At the LDA level, orthorhombic TiSi (titanium monosilicide) [Cmmm] (remark: without LO-TO splitting) shows a highest-frequency Γ mode without LO–TO splitting of 371 cm^-1. At the r²SCAN level, tetragonal GaCo₂Ir₂Cr₂Si [P-4m2] (remark: without LO-TO splitting) shows a highest-frequency Γ mode without LO–TO splitting of 347 cm^-1. When unstrained CsO2 (I4/mmm) is measured, the highest zone-centre phonon is 1136 cm⁻¹ (single crystal, Raman). At the optB88-vdW level, tetragonal cesium superoxide [I4/mmm] (-1.2% biaxial strain in the (001) plane) (remark: without LO-TO splitting) shows a highest-frequency Γ mode without LO–TO splitting of 1110 cm^-1. According to MACE-MPA-0 (machine-learned potential), cubic RuScK₂O₆ [Fm-3m] (remark: without LO-TO splitting) has a highest-frequency Γ mode without LO–TO splitting of 744 cm^-1. According to PBEsol, tetragonal Ru₃Ti₅ [P4/mmm] (remark: without LO-TO splitting) has a highest-frequency Γ mode without LO–TO splitting of 341 cm^-1. In the lab, unstrained AlB2 (hexagonal AlB2-type, P6/mmm) shows a highest zone-centre phonon of 980 cm⁻¹ (Raman scattering). At the LDA level, AlB2 [P6/mmm] (on the lattice of MgB2) (remark: without LO-TO splitting) shows a highest-frequency Γ mode without LO–TO splitting of 943 cm^-1. According to EAM (force field), triclinic Ag₁₂PtNi [P-1] (remark: without LO-TO splitting) has a highest-frequency Γ mode without LO–TO splitting of 191 cm^-1. At the PBEsol level, monoclinic Ni₆Fe₅Ge [C2/m] (remark: without LO-TO splitting) shows a highest-frequency Γ mode without LO–TO splitting of 296 cm^-1.